Simulation summary

When tetragonal InPd7 in I4/mmm, tetragonal is calculated with GFN1-xTB (tight binding), the cell volume per atom is 16 Å^3/atom.

We ran SevenNet-0 (machine-learned potential) on rhombohedral ordered Ca2AsBr0.5I0.5 in R-3m, rhombohedral and found that its cell volume per atom is 30 Å^3/atom.

When monoclinic Al4GaInN3P3 in Cm, monoclinic (ε_[100] = -3%, uniaxial) is calculated with hybrid DFT (HSE06), the cell volume per atom is 16 Å^3/atom.

We ran DFT (r2SCAN) on trigonal RbCsSF6 in P3m1, trigonal and found that its cell volume per atom is 17 Å^3/atom.

When cubic Al5CuO8 in F-43m, cubic is calculated with MACE-MPA-0 (machine-learned potential), the cell volume per atom is 10 Å^3/atom.

We ran HSE12s on tetragonal Au2FeSb in I4/mmm, tetragonal (remark: not the ground state; doubtful) and found that its cell volume per atom is 19 Å^3/atom.

We ran DFT (PBEsol) on Hf2Mo in C2/m (remark: doubtful: it relaxed to a cell whose proportions differ from the given one's by over 8%) and found that its cell volume per atom is 19 Å^3/atom.

We ran MACE-MPA-0 (machine-learned potential) on α-SnS in Pnma (+1.5% biaxial strain in the (001) plane) and found that its cell volume per atom is 26 Å^3/atom. When unstrained SnS (Pnma) is measured, the volume is 24.31 Å³/atom (diffraction).

When InGa5N5Sb in P3m1 is calculated with PET-OMat-S (machine-learned potential), the cell volume per atom is 16 Å^3/atom.

We ran DFT (PBEsol) on orthorhombic Al2Ga4N3P3 in C222, orthorhombic and found that its cell volume per atom is 15 Å^3/atom.

We ran DFT (PBEsol) on Sc2S in P4/nmm (+1.5% biaxial strain in the (100) plane) and found that its cell volume per atom is 20 Å^3/atom.

When cubic RhMgSb in F-43m, cubic is calculated with DFT-LDA, the cell volume per atom is 19 Å^3/atom.

We ran hybrid DFT (HSE06) on hexagonal InCu5 in P-62m, hexagonal and found that its cell volume per atom is 14 Å^3/atom.

When monoclinic AsFCl2 in Cm, monoclinic (under an applied pressure of 4.5 GPa) is calculated with r2SCAN+D3(BJ), the cell volume per atom is 20 Å^3/atom.

When triclinic ordered AuSn0.25Ge0.75As in P1, triclinic is calculated with hybrid DFT (HSE06), the cell volume per atom is 23 Å^3/atom.

We ran r2SCAN+SOC on cubic AuMg3N in Pm-3m, cubic and found that its cell volume per atom is 15 Å^3/atom.

We ran PET-OMAD-S (machine-learned potential) on tetragonal Si5C3Ge2 in I-4m2, tetragonal ((001)-plane biaxial strain: -0.8%) and found that its cell volume per atom is 14 Å^3/atom.

We ran PET-MAD-S 1.6 (machine-learned potential) on Ag2CuAl in P4/mmm (remark: doubtful: it relaxed to a cell whose proportions differ from the given one's by over 8%) and found that its cell volume per atom is 15 Å^3/atom.

We ran r2SCAN+SOC on tetragonal ordered Hf0.75Ti0.25GaSb in I4mm, tetragonal and found that its cell volume per atom is 21 Å^3/atom.

When 15R-SiC is calculated with non-SCC DFTB (tight binding), the cell volume per atom is 11 Å^3/atom. Experiment gives SiC (P3m1) a volume of 10.34 Å³/atom (diffraction).

When MgCdSSe in P4/mmm is calculated with hybrid DFT (HSE06), the cell volume per atom is 21 Å^3/atom.

We ran LC-ωPBE on full-Heusler AlFe2Ta (under an applied pressure of 4 GPa) and found that its cell volume per atom is 12 Å^3/atom.

When orthorhombic ordered Cd0.25Hg0.75S0.25Te0.75 in Amm2, orthorhombic ((001)-plane biaxial strain: +0.8%) is calculated with GAM, the cell volume per atom is 36 Å^3/atom.

When Ge5Si in I-4m2 is calculated with PET-MAD-S 1.6 (machine-learned potential), the cell volume per atom is 22 Å^3/atom.